Q: What does DFT (PBE) give for Mg2ZrSiO6 in R3?
A: The energy of formation is -2.84 eV per atom.

Q: What does DFT (r2SCAN) give for corundum-type V2O3 in R-3c (ferromagnetic) (remark: doubtful: it includes the strain energy of another functional's geometry)?
A: The energy of formation is -2.63 eV per atom.
Experimentally, V2O3 (R-3c) has a formation enthalpy of -1226 kJ/mol (298 K).

Q: What does DFT (r2SCAN) give for cubic BaTiO3 in Pm-3m?
A: The energy of formation is -3.40 eV per atom.
Measurements on BaTiO3 (P4mm) find a formation enthalpy of -1659.8 kJ/mol (298 K).

Task: estimate the SCAN result for AuCu5Sn4Bi2 in Cm (remark: doubtful: it includes the strain energy of another functional's geometry).
Answer: energy of formation 0.00 eV per atom

Task: estimate the DFT (PBEsol) result for Cs2Pb2Cl3Br3 in P4mm.
Answer: energy of formation -1.47 eV per atom

Task: estimate the DFT (PBEsol) result for IrRhCo2 in Cm.
Answer: energy of formation 0.05 eV per atom

Task: estimate the DFT (PBEsol) result for RuCuAl2 in P4/mmm.
Answer: energy of formation -0.51 eV per atom

Q: What does SevenNet-0 (machine-learned potential) give for TaTi2C2Si in P-6m2?
A: The energy of formation is -0.83 eV per atom.

Q: What does DFT (LDA) give for CaBe3O8 in R-3?
A: The energy of formation is -1.83 eV per atom.

Q: What does DFT (PBEsol) give for CuCd2ZnO4 in P3m1?
A: The energy of formation is -0.90 eV per atom.

Task: estimate the DFT (PBEsol) result for In2Ga2PAs3 in Cm.
Answer: energy of formation -0.22 eV per atom

Task: estimate the DFT (LDA) result for ScYSi2O7 in C2 (remark: doubtful: it includes the strain energy of another functional's geometry).
Answer: energy of formation -3.60 eV per atom

Task: estimate the DFT (LDA) result for pyrite-type IrO2 (remark: doubtful: it includes the strain energy of another functional's geometry).
Answer: energy of formation -1.13 eV per atom
In the lab, IrO2 (P42/mnm) shows a formation enthalpy of -243 kJ/mol (298 K, Barin thermochemical tables).

Task: estimate the PBE+U result for Li3Fe4CdO8 in C2/m.
Answer: energy of formation -1.76 eV per atom

Q: What does DFT (PBEsol) give for GeHf2N4 in P21/m?
A: The energy of formation is -1.20 eV per atom.

Q: What does DFT (r2SCAN) give for Ga3AlP3Sb in Pmm2?
A: The energy of formation is -0.43 eV per atom.